Calculated properties

rock-salt SrSe in Fm3̄m, No. 225 by DFT (LDA) => theoretical electronic band gap 1.9 eV [experiment: band gap 3.81 eV (NaCl type, single crystal, 2 K, indirect, X conduction band to Γ valence band)]
akimotoite (MgSiO₃) in R3̄, No. 148 by DFT-PBE => volume 9 Å³/atom [experiment: volume 8.75 Å³/atom (diffraction)]
BaAlGeH in P3m1, No. 156 by DFT-PBEsol => C44 43.65 GPa, Voigt-Reuss-Hill Poisson ratio ν_VRH 0.188, longitudinal sound velocity vl (polycrystalline) 4.670 km/s, transverse sound velocity vt of the polycrystalline aggregate 2.895 km/s, θD from elastic constants 346.4 K
PbSiGe₂ in P4̄m2, No. 115, on the lattice of SnSiGe2 by DFT-PBEsol => electronic density of states near the Fermi level (within about 0.2 eV) 0.080 states/eV per atom